HSE06 hybrid DFT predicts that ordered BiI0.5Br0.5 in #12 has a calculated band gap of 1.1 eV. Measurements on BiI0.5Br0.5 (alloy, C2/m) find a band gap of 0.1 eV (77 K, laser ARPES on cleaved).
r2SCAN+rVV10 gives NaSc3Bi2Te2 in R-3m a density of 6.23 g/cm³, an energy above competing phases of 7 meV/atom, a cohesive energy of 4.11 eV/atom and a states at Fermi level of 0.14 per eV per atom.
DFT (PBEsol) gives AuNiSr4 in #26 (wavelength: 633, thickness: 10) a least plasma energy over polarisations of 2.36 eV, a ratio of the second-greatest to the greatest of the three principal plasma energies of 0.93, a width of the clear window above the lowest plasmon of 0.00 eV, a reflectance at 633 nm of 58 %, a plasmonic quality −ε1/ε2 at 633 nm of 0.63 and a lightness L* of 79.
AMSET without the carriers' screening of phonons (r2SCAN's bands fitted to HSE06's, with spin-orbit coupling) predicts that La2InAlH12 in R-3 (temperature: 300, bands: hse06, carriers: holes, doping: 19) has a rate at which polar phonons scatter holes in the pure crystal at 300 K of 18.7 per ps.
r2SCAN meta-GGA predicts that Sc2AlO6B in #11 has a volume of 11 Å³/atom.
HSE06 hybrid DFT gives BeK2Te2 in #72 a calculated least direct gap of 3.42 eV.
r2SCAN meta-GGA predicts that NaBF4 in #62 has a density of 2.72 g/cm³, an energy above competing phases of 12 meV/atom and a cohesive energy of 4.96 eV/atom. When NaBF4 (ferruccite, Cmcm) is measured, the density is 2.511 g/cm³ (calculated from unit cell, X-ray density).
r2SCAN+U+rVV10 predicts that cubic MnTlCl3 has a calculated least direct gap of 4.34 eV.
r2SCAN meta-GGA gives ZrCu2P2 in P-3m1 a density of 6.04 g/cm³, an energy above competing phases of -79 meV/atom, a cohesive energy of 4.83 eV/atom and a states at Fermi level of 0.11 per eV per atom.
r2SCAN, from the optical spectrum gives LiGe in #141 a plasma energy of the free electrons of 6.75 eV.
r2SCAN meta-GGA predicts that LiKS in #129 has an energy of formation of -1.4 eV/atom.
HSE06 hybrid DFT predicts that BeGeN2 in #65 has a volume of 9 Å³/atom.